DFT results

Experimentally, Fe2O5P (Pnma) has an ordered moment of 4.22 μB (for Fe, the larger of two iron sites, at 12.1 K). Fe$_2$O$_5$P (space group C2/c) was studied in r²SCAN+U, where its largest site-resolved magnetic moment equals 3.93 Bohr magnetons, its μ_0M_s equals 0.00 T and its energy of the lowest non-ferromagnetic order relative to the ferromagnetic state equals -57.9 meV per magnetic atom. Within r²SCAN+rVV10, the cesium silver iron telluride CsAgFe$_2$Te$_4$ (space group P2) is found to have a largest site-resolved magnetic moment of 3.34 Bohr magnetons, a μ_0M_s of 0.00 T and an energy of the lowest non-ferromagnetic order relative to the ferromagnetic state of -298 meV per magnetic atom. Within r²SCAN, the Sr-Ni-Sn compound Sr$_{12}$Ni$_2$Sn$_3$ (space group I4/mmm) is found to have a largest site-resolved magnetic moment of 0.22 Bohr magnetons, a μ_0M_s of 0.01 T, an absolute spin polarisation at the Fermi level of 21 % and an energy of the lowest non-ferromagnetic order relative to the ferromagnetic state of 0.0 meV per magnetic atom. the sodium vanadium oxide Na$_2$V$_3$O$_5$ (space group Cm) was studied in r²SCAN+U, where its largest site-resolved magnetic moment equals 1.80 Bohr magnetons, its μ_0M_s equals 0.00 T, its absolute spin polarisation at the Fermi level equals 0.0 % and its energy of the lowest non-ferromagnetic order relative to the ferromagnetic state equals -99.5 meV per magnetic atom. the thallium copper magnesium oxide Tl$_2$Cu$_2$MgO$_4$ (space group I4/mmm) was studied in r²SCAN+rVV10, where its largest site-resolved magnetic moment equals 0.51 Bohr magnetons, its μ_0M_s equals 0.00 T and its energy of the lowest non-ferromagnetic order relative to the ferromagnetic state equals -57 meV per magnetic atom. Within PBEsol, V$_2$SbTe (space group Pmm2) is found to have a largest site-resolved magnetic moment of 1.78 Bohr magnetons, a μ_0M_s of 0.00 T, an absolute spin polarisation at the Fermi level of 0.0 % and an energy of the lowest non-ferromagnetic order relative to the ferromagnetic state of -67 meV per magnetic atom. Within r²SCAN, Ti3NbC2 (space group R-3m) is found to have a largest site-resolved magnetic moment of 0.05 Bohr magnetons, a μ_0M_s of 0.05 T and an absolute spin polarisation at the Fermi level of 11 %. the sodium manganese antimonide Na$_3$MnSb$_2$ (space group I$\bar{4}$2d) was studied in r²SCAN, where its largest site-resolved magnetic moment equals 4.30 Bohr magnetons, its μ_0M_s equals 0.27 T, its absolute spin polarisation at the Fermi level equals 100 % and its energy of the lowest non-ferromagnetic order relative to the ferromagnetic state equals 88 meV per magnetic atom. As measured, CoMnSi (Pnma) has an ordered moment of 2.6 μB (TiNiSi type, for Mn). TiNiSi-type CoMnSi was studied in r²SCAN, where its largest site-resolved magnetic moment equals 3.36 Bohr magnetons, its μ_0M_s equals 1.28 T, its absolute spin polarisation at the Fermi level equals 1 % and its energy of the lowest non-ferromagnetic order relative to the ferromagnetic state equals 78 meV per magnetic atom. Within r²SCAN+U, NdFe3(BO3)4 (space group R32) (remark: 4f moments left out) is found to have a largest site-resolved magnetic moment of 4.03 Bohr magnetons, a μ_0M_s of 0.00 T and an energy of the lowest non-ferromagnetic order relative to the ferromagnetic state of -20 meV per magnetic atom. Within r²SCAN, the iron rhodium arsenide FeRhAs$_4$ (space group P2/m) is found to have a largest site-resolved magnetic moment of 1.04 Bohr magnetons, a μ_0M_s of 0.00 T, an absolute spin polarisation at the Fermi level of 0.0 % and an energy of the lowest non-ferromagnetic order relative to the ferromagnetic state of -8 meV per magnetic atom. namansilite (MnNaSi$_2$O$_6$) was studied in r²SCAN+rVV10 (remark: the magnetic order is undecided), where its largest site-resolved magnetic moment equals 3.26 Bohr magnetons, its μ_0M_s equals 0.44 T and its energy of the lowest non-ferromagnetic order relative to the ferromagnetic state equals 0.1 meV per magnetic atom. Within HSE06, the gadolinium aluminum tungsten oxide GdAlWO$_6$ (space group Pna2$_1$) is found to have a largest site-resolved magnetic moment of 6.89 Bohr magnetons, a μ_0M_s of 0.00 T and an energy of the lowest non-ferromagnetic order relative to the ferromagnetic state of -1 meV per magnetic atom. Within PBE, the chromium niobium oxide Cr$_2$NbO$_6$ (space group P312) is found to have a largest site-resolved magnetic moment of 2.13 Bohr magnetons, a μ_0M_s of 0.63 T, an absolute spin polarisation at the Fermi level of 100 % and an energy of the lowest non-ferromagnetic order relative to the ferromagnetic state of 9 meV per magnetic atom. Within r²SCAN+rVV10, the rubidium nickel arsenide Rb$_2$Ni$_3$As$_4$ (space group Fmmm) is found to have a largest site-resolved magnetic moment of 0.27 Bohr magnetons, a μ_0M_s of 0.00 T, an absolute spin polarisation at the Fermi level of 4 % and an energy of the lowest non-ferromagnetic order relative to the ferromagnetic state of 2 meV per magnetic atom. Experimentally, MnYO3 (Pnma) has an ordered moment of 3.1 μB (orthorhombic, for Mn, helical magnetic structure, neutron diffraction). Experimentally, MnYO3 (hexagonal, P63cm) has a saturation moment per atom of 0.04 μB (in a saturating field, average per Mn over oxygen-deficient strained film on Al2O3 with coexisting ferromagnetic and antiferromagnetic regions, SQUID magnetometry). Within r²SCAN, orthorhombic MnYO$_3$ (space group Pnma) is found to have a largest site-resolved magnetic moment of 3.23 Bohr magnetons, a μ_0M_s of 0.00 T and an energy of the lowest non-ferromagnetic order relative to the ferromagnetic state of -6 meV per magnetic atom.